With BEEF-vdW, we obtain for AlB2-type chromium diboride (#191) (remark: doubtful) a cell volume per atom of 7.7 Å³ per atom. In the lab, CrB2 (P6/mmm) shows a volume of 7.82 Å³/atom (diffraction).
Calculations on NbSiSe (#129) (+1.6% biaxial strain in the (001) plane) with r2SCAN+D3(BJ) yield a density of states N(E) averaged over approximately E_F ± 0.2 eV of 0.400 states/eV per atom, a strain energy per atom of 7.299 meV per atom and a mean in-plane stress σ_∥ (positive = tensile) of 4.159 GPa.
With GAM, we obtain for URuGa₅ (#123) (remark: not the ground state) a net spin moment of 0.36 μB/atom.
With MACE-MPA-0 (machine-learned potential), we obtain for NiPdSi (#129) a frequency of the lowest Γ-point optical mode (negative values denote imaginary frequencies) of 121.8 cm⁻¹.
With GLLB-SC, we obtain for Cu2ZnSnS4 (I-4) a calculated E_gap of 1.37 eV.
With GGA-PBEsol, we obtain for Ag₄SnSb (#99) an E_form of 0.00 eV atom⁻¹.
Calculations on Ti2Cu6B (Fm-3m) (on the lattice of Ti2Ir6B) with BEEF-vdW yield a density of states N(E) averaged over approximately E_F ± 0.2 eV of 0.900 states/eV per atom, a spin polarization near E_F of 25.78 % and a largest atomic spin magnetic moment of 1.113 μ_B.
With GGA-PBEsol, we obtain for ordered Ti₅Ta₀.₅Nb₀.₅ (#12) (+2.4% biaxial strain in the (001) plane) a cell volume per atom of 16.9 Å³ per atom.
Calculations on Rb₂MgH₄ (#139) with GGA-PBEsol yield a bulk modulus K of 21 GPa.
Calculations on silicon tetrachloride (SiCl₄) (#15) with HSE06+D3 yield a calculated E_g^dir of 7.252 eV and a median of the energy distribution of optical transitions of 12.13 eV.
With r2SCAN+rVV10, we obtain for ordered Hf₀.₅Zr₀.₅S₀.₂₅Se₁.₇₅ (#156) (+3% biaxial strain in the (0001) plane, other dimensions held) a strain energy per atom of 19.68 meV per atom and a mean in-plane stress σ_∥ (positive = tensile) of 4.022 GPa.
With DFT-LDA, we obtain for VMoS2Te2 (R3m) (remark: doubtful: it includes the strain energy of another functional's geometry) an E_form of -0.70 eV atom⁻¹.
With GGA-PBEsol, we obtain for ordered K₁.₅Rb₁.₅H₂Cl (#5) a G_VRH of 8.96 GPa, an isotropic Young's modulus in the Voigt–Reuss–Hill (VRH) scheme of 22.18 GPa, a ν (Hill average) of 0.237, a polycrystalline longitudinal elastic wave velocity v_l of 3.395 km s⁻¹ and a polycrystalline transverse sound velocity of 1.993 km s⁻¹.
Calculations on Sc₅PSe₄ (#87) with r²SCAN yield an E_form of -1.84 eV atom⁻¹.
Calculations on Sr₂LuRuO₆ (#123) with GGA-PBEsol (remark: not the ground state) yield a net spin moment of 0.25 μB/atom.
Calculations on Ba₂SrMgS₄ (#10) with GLLB-SC yield an electron effective mass of 0.48 mₑ.
With GGA-PBEsol, we obtain for BaFePtO6 (P-31c) (spins alternating (0001) planes) (remark: doubtful) a net spin moment of 0.00 μB/atom.
Calculations on Ti₂Rh (#139) (-1.5% uniaxial strain along [001]) with DFT-LDA yield a calculated E_gap of 0.00 eV. Measurements on unstrained Ti2Rh (phase not stated) find a band gap of 0 eV (a metal, no gap).
Calculations on FeNiSe2 (Pnnm) with r2SCAN+SOC (remark: doubtful) yield a net spin moment of 0.52 μB/atom.
Calculations on VB₃ (#166) (-1.6% uniaxial strain along [1-100]) with r²SCAN yield a cell volume per atom of 7.7 Å³ per atom.
Calculations on SrBi₂SnO₆ (#146) (-2.4% biaxial strain in the (10-10) plane) with GGA-PBEsol yield a calculated E_g^dir of 2.901 eV.
Calculations on Ti₄GaSn (#187) with GGA-PBEsol yield an E_form of -0.41 eV atom⁻¹.
Calculations on Ga5Sb3N5As3 (Pm) with r²SCAN yield a cell volume per atom of 17.6 Å³ per atom.
Calculations on Cd₃Be₂S₅ (#44) with PET-OMat-S (machine-learned potential) yield a cell volume per atom of 20.7 Å³ per atom.